Na1 P1 Zn1 [P4/nmm] (-1.5% [001] uniaxial strain) was studied in PBE+D3, where its energy relative to the unstrained structure equals 1.350 meV per atom and its tension-positive uniaxial stress equals -1.365 GPa. TiTaCoAl3 [Amm2] (+2.25% biaxial strain in the (010) plane) was studied in PET-OMat-S (machine-learned potential), where its volume equals 15 A^3/atom. Within PBEsol, Fe1 Li1 N1 [P63mc] (uniaxial strain ∥ [0001]: +1.5%, transverse dimensions constant) is found to have a mean nearest-neighbour (NN) spacing of 1.919 Å, a shortest Fe–neighbor distance in the first coordination shell of 1.760 Å and a maximum distance from Fe to its first-shell neighbors of 1.760 Å. Within PET-OMAD-S (machine-learned potential), C1 N1 V8 [P4/mmm] (at a pressure of 6 GPa) is found to have a volume of 12 A^3/atom. Nb1 O5 Ta1 [Amm2] was studied in rSCAN (remark: doubtful: it includes the strain energy of another functional's geometry), where its energy relative to the ordered P2/m structure equals -0.579 meV per atom. Experiment gives InNbO4 (P2/c) a volume of 11.96 Å³/atom (diffraction). InNbO4 (indium niobate) [P-4m2] was studied in PET-MAD-S 1.6 (machine-learned potential), where its volume equals 11 A^3/atom. Within PBEsol, Ga4Al4N7P [Cm] (+2.4% biaxial strain in the (010) plane, other dimensions held) is found to have an energy relative to the unstrained structure of 16.35 meV per atom and a mean biaxial stress (tension positive) of 8.896 GPa. C2 Hf1 N2 Nb2 Ti1 [P3m1] (-1% [11-20] uniaxial strain) was studied in r²SCAN, where its near-Fermi-level density of states (DOS, window half-width ≈ 0.2 eV) equals 0.205 states/eV per atom, its energy relative to the unstrained structure equals 1.771 meV per atom and its tension-positive uniaxial stress equals -4.987 GPa. Experimentally, Li3Sb (Fm-3m) has a volume of 17.64 Å³/atom (diffraction). cubic lithium antimonide was studied in PBEsol, where its volume equals 17 A^3/atom. La2GeBr2 [R-3m] was studied in LDA, where its c33 equals 32.66 GPa, its c44 equals 10.79 GPa and its Poisson's ratio (Voigt–Reuss–Hill average) equals 0.270. Within PET-OMat-S (machine-learned potential), Mo1 Ru3 Si3 Zr2 [Amm2] is found to have a lowest optical-branch frequency at the BZ center (negative for an imaginary mode) of 107.2 1/cm. Ge2 Ni1 Pt3 Si2 [Pm] was studied in PBE, where its volume equals 16 A^3/atom. Within HSE06@PBE, a free-standing 2D crystal of Bi3 Ge2 Sb1 Te8 (+1.5% in-plane biaxial strain) is found to have a CBM depth below vacuum of 4.2 eV. CsMgCl3 (cesium magnesium chloride) [R-3m] was studied in SevenNet-0 (machine-learned potential), where its lowest optical-branch frequency at the BZ center (negative for an imaginary mode) equals 35.27 1/cm. When AgCuS (room-temperature orthorhombic (beta), Cmc21) is measured, the band gap is 0.9 eV (optical diffuse reflectance). AgCuS (silver copper sulfide) [Cmcm] was studied in MS2, where its theoretical min. direct gap equals 0.415 eV. Within SevenNet-l3i5 (machine-learned potential), Al2 Bi1 La1 O6 [P4/mmm] (remark: without LO-TO splitting) is found to have a highest phonon wavenumber at q = 0 (without LO–TO splitting) of 681 1/cm.